Calculated properties

compound & space group & case & theory & remark & result & expt. \\
\hline
Ga2S3 & P-3m1 & on the lattice of In2S3 & PET-OMat-S+D3(BJ) (machine-learned potential) & - & elastic constant C44 5.91 GPa; Poisson's ratio (Hill average) 0.172 & - \\
Hg3InGa2C3 & P-62m & - & PET-MAD-S 1.6 (machine-learned potential) & - & elastic constant C44 16.01 GPa; Poisson's ratio (Hill average) 0.320; longitudinal speed of sound in a polycrystal 3.759 km/s; transverse speed of sound in a polycrystal 1.934 km/s; elastic Debye temperature 247.0 K & - \\
Zn2AsBr & P3m1 & - & PET-OMat-S (machine-learned potential) & - & elastic constant C44 2.21 GPa; Poisson's ratio (Hill average) 0.310 & - \\
YAlN2 & R-3m & - & PET-OMat-S (machine-learned potential) & - & elastic constant C44 94.45 GPa; Poisson's ratio (Hill average) 0.303; longitudinal speed of sound in a polycrystal 7.414 km/s; transverse speed of sound in a polycrystal 3.939 km/s; elastic Debye temperature 579.8 K & - \\
InMo$_{3}$ & Fm-3m, no. 225 & - & DFT-PBEsol & - & elastic constant C44 88.49 GPa; Poisson's ratio (Hill average) 0.413 & - \\
elemental iron & Fm-3m, no. 225 & - & DFT-PBE & doubtful & elastic constant C44 239.8 GPa; Poisson's ratio (Hill average) 0.253; longitudinal speed of sound in a polycrystal 7.526 km/s; transverse speed of sound in a polycrystal 4.330 km/s; elastic Debye temperature 659.6 K & Fe (Im-3m): longitudinal speed of sound = 5.85 km/s (293 K, isotropic solid); Fe (bcc, Im-3m): transverse speed of sound = 3226 m/s (polycrystal); Fe (α, Im-3m): Poisson's ratio = 0.28 (293 K), Debye temperature = 464 K (calorimetric, low-temperature limit) \\
Hg$_{2}$CdTe$_{3}$ & P3m1, no. 156 & - & MACE-MPA-0 (machine-learned potential) & - & elastic constant C44 11.42 GPa; Poisson's ratio (Hill average) 0.332; longitudinal speed of sound in a polycrystal 2.833 km/s; transverse speed of sound in a polycrystal 1.419 km/s; elastic Debye temperature 142.3 K & - \\
B1 lanthanum monosulphide & - & - & DFT-PBEsol & - & elastic constant C44 23.61 GPa; Poisson's ratio (Hill average) 0.292; longitudinal speed of sound in a polycrystal 5.062 km/s; transverse speed of sound in a polycrystal 2.742 km/s; elastic Debye temperature 313.7 K & Debye temperature = 276 K (calorimetric, low-temperature specific heat) \\
MnZnSn$_{2}$O$_{6}$ & R3, no. 146 & - & PET-OMat-S (machine-learned potential) & - & elastic constant C44 28.03 GPa; Poisson's ratio (Hill average) 0.352; longitudinal speed of sound in a polycrystal 5.611 km/s; transverse speed of sound in a polycrystal 2.680 km/s; elastic Debye temperature 389.1 K & - \\
Al5GaP6 & P31m & - & PET-MAD-S 1.6 (machine-learned potential) & - & elastic constant C44 39.89 GPa; Poisson's ratio (Hill average) 0.252; Vickers hardness (empirical estimate) 7.299 GPa; longitudinal speed of sound in a polycrystal 7.448 km/s; transverse speed of sound in a polycrystal 4.287 km/s; elastic Debye temperature 517.5 K & - \\
Al$_{5}$P$_{4}$As & I-4, no. 82 & - & GFN1-xTB (tight binding) & - & elastic constant C44 48.39 GPa; Poisson's ratio (Hill average) 0.277; Vickers hardness (empirical estimate) 5.506 GPa; longitudinal speed of sound in a polycrystal 6.763 km/s; transverse speed of sound in a polycrystal 3.755 km/s; elastic Debye temperature 448.3 K & - \\
NbCd$_{3}$ & Pm-3m, no. 221 & - & DFT-PBE & - & elastic constant C44 61.95 GPa; Poisson's ratio (Hill average) 0.284; longitudinal speed of sound in a polycrystal 4.222 km/s; transverse speed of sound in a polycrystal 2.318 km/s; elastic Debye temperature 283.2 K & - \\
Co3Pd & P-3m1 & - & PET-OMat-S (machine-learned potential) & - & elastic constant C44 62.93 GPa & - \\
Sr$_{2}$RuZrO$_{6}$ & P4/mmm, no. 123 & - & MACE-MPA-0 (machine-learned potential) & - & elastic constant C44 60.93 GPa; Poisson's ratio (Hill average) 0.295; longitudinal speed of sound in a polycrystal 6.756 km/s; transverse speed of sound in a polycrystal 3.643 km/s; elastic Debye temperature 504.9 K & - \\
In$_{2}$PAs & P3m1, no. 156 & - & DFT (LDA) & doubtful & elastic constant C44 25.16 GPa; Poisson's ratio (Hill average) 0.311; Vickers hardness (empirical estimate) 3.948 GPa; longitudinal speed of sound in a polycrystal 4.221 km/s; transverse speed of sound in a polycrystal 2.210 km/s; elastic Debye temperature 248.4 K & - \\
TiTaCo$_{6}$ & P4/mmm, no. 123 & - & EAM (force field) & - & elastic constant C44 99.22 GPa; Poisson's ratio (Hill average) 0.336; longitudinal speed of sound in a polycrystal 5.335 km/s; transverse speed of sound in a polycrystal 2.649 km/s; elastic Debye temperature 381.5 K & - \\